Simulation summary

Crystal; Symmetry; System; lab value; Method; Remark; Result
P₂O₃; Fdd2; -; -; DSH; -; calculated smallest direct gap 7.422 eV
ordered TiSi₀.₅Sn₀.₅; I-4m2; on the lattice of Ti2AlSn; -; DFT (PBEsol); -; calculated band gap 0.00 eV
Cd₃Hg₃SeTe₅; Pmm2; -; -; PET-OMat-S+D3(BJ) (machine-learned potential); -; volume 33.9 Å³ per atom
AlGa₂PO₇; Cm; -; -; DFT-LDA; -; mean electron mass 0.39 electron masses
LaYOs₂Ge₂Si₄; Amm2; -; -; DFT (PBEsol); -; elastic Debye temperature 346.2 K
LiNb₃O₈; Cm; -; -; DFT (r2SCAN); -; "mean electronic relative permittivity 4.518; long-wavelength refractive index (mean over directions) 2.126"
Cd₂Mg₂SeTe₃; R3m; -; -; DFT (r2SCAN); -; volume 32.9 Å³ per atom
ordered Hg₀.₂Zn₀.₈Te; Imm2; -; -; DFT (PBEsol); -; "hole mass (harmonic mean over directions) 0.151 m_e; shear modulus (Hill average) 21.67 GPa; Young's modulus (Hill average) 56.56 GPa; Poisson's ratio (Hill average) 0.305; longitudinal speed of sound in a polycrystal 3.506 km/s"
MgCuZn; I4mm; -; -; DFT (PBEsol); -; lowest optical phonon at the zone centre (negative if imaginary) 163.6 cm⁻¹
NaScBi₂O₆; R3; -; -; r²SCAN+D3(BJ)-ATM; -; lowest optical phonon at the zone centre (negative if imaginary) 113.8 cm⁻¹
CuP; Cmcm; on the lattice of RuP; -; HSE12s+SOC; doubtful; mean Fermi velocity 7.985 10⁵ m/s
YCuAs; P-6m2; -; -; DFT (PBEsol); -; "density of states within about 0.2 eV of the Fermi level 0.484 states/eV per atom; mean Fermi velocity 4.612 10⁵ m/s; Drude plasma energy (mean over directions) 4.056 eV; Drude plasma energy (in the basal plane) 4.142 eV; Drude plasma energy (along c) 3.877 eV; resistivity times mean free path, ρλ (mean over directions) 14.65 10⁻¹⁶ Ω m²"
Sn₃Bi₂Se₆; P-31m; -; -; hybrid DFT (HSE06); -; energy of formation -0.33 eV per atom
SiSe2; P21/c; -; SiSe2 (Ibam): volume = 28.25 Å³/atom (diffraction); rVV10; -; volume 27.0 Å³ per atom
OsHCl₆; C2/m; at 2 GPa; -; rVV10; -; volume 20.5 Å³ per atom
RbLi₂F₃; I4/mmm; -; -; DD-r²SCANH; -; calculated smallest direct gap 13.38 eV